DFT results

According to r2SCAN, the (100) surface of Ca4PdIn (C2/c) (8.5 Å film) has a density of states within about 0.2 eV of the Fermi level of 0.658 states/eV per atom.

At the r2SCAN level, InPu2Rh2(100) surface (No. 127) (3.7 Å thick layer) shows a density of states within about 0.2 eV of the Fermi level of 1.094 states/eV per atom, a spin polarisation near the Fermi level of 50.68 % and a largest spin moment on one atom of 4.842 μB.

At the rev-vdW-DF2 level, a sheet of Cu2STe (P4mm) (4 layers) shows a density of states within about 0.2 eV of the Fermi level of 0.680 states/eV per atom.

According to HSE06, CoGeMgRu(110) surface (No. 216) (14.6 Å thick layer) has a density of states within about 0.2 eV of the Fermi level of 0.357 states/eV per atom.

In the lab, Pt3U (P63/mmc) shows an ordered moment of 0.02 μB (for U, neutron scattering). At the r2SCAN-L level, hexagonal Pt3U shows a density of states within about 0.2 eV of the Fermi level of 1.935 states/eV per atom, a spin polarisation near the Fermi level of 18.56 % and a largest spin moment on one atom of 0.328 μB.

According to BLYP, HfNb2Sn2Zr (No. 107) has a density of states within about 0.2 eV of the Fermi level of 0.577 states/eV per atom.

At the PBEsol level, a (100) thin film of Hf3Si (roughly 11 Å in thickness, outermost Hf sites occupied by Mn) shows a density of states within about 0.2 eV of the Fermi level of 0.913 states/eV per atom, a spin polarisation near the Fermi level of -6.58 % and a largest spin moment on one atom of 3.466 μB.

According to HSE06, Mo8V(100) surface (No. 139) (9.3 Å thick layer) has a density of states within about 0.2 eV of the Fermi level of 0.637 states/eV per atom.

According to PBEsol, Cu3Ni3Ti2(10-10) surface (No. 155) (5.9 Å thick layer) has a density of states within about 0.2 eV of the Fermi level of 0.829 states/eV per atom.

According to PBEsol, NiSnY (No. 189) has a density of states within about 0.2 eV of the Fermi level of 0.383 states/eV per atom, a shear modulus (Hill average) of 57.21 GPa, a Young's modulus (Hill average) of 145.3 GPa, an elastic constant C11 of 179.6 GPa, an elastic constant C12 of 55.95 GPa and an elastic constant C13 of 83.38 GPa.

According to PBEsol, Cu2Pd3W(110) surface (No. 123) (5.9 Å thick layer) has a density of states within about 0.2 eV of the Fermi level of 0.603 states/eV per atom.

At the optB88-vdW level, IrPtSi2Y(100) surface (No. 129) (4.1 Å thick layer) shows a density of states within about 0.2 eV of the Fermi level of 0.762 states/eV per atom.

According to r2SCAN, Ga2InRhSc4 (No. 166) has a density of states within about 0.2 eV of the Fermi level of 0.450 states/eV per atom.

According to v2-sregTM, Cu2Ni5Ti(100) surface (No. 139) (7.2 Å thick layer) has a density of states within about 0.2 eV of the Fermi level of 0.763 states/eV per atom.

At the HSE06 level, As3Pd4Sr2(100) surface (No. 119) (6.4 Å thick layer) (remark: doubtful) shows a density of states within about 0.2 eV of the Fermi level of 0.354 states/eV per atom.

According to LDA, PtRh4Ta5(110) surface (No. 123) (8.0 Å thick layer) has a density of states within about 0.2 eV of the Fermi level of 0.980 states/eV per atom.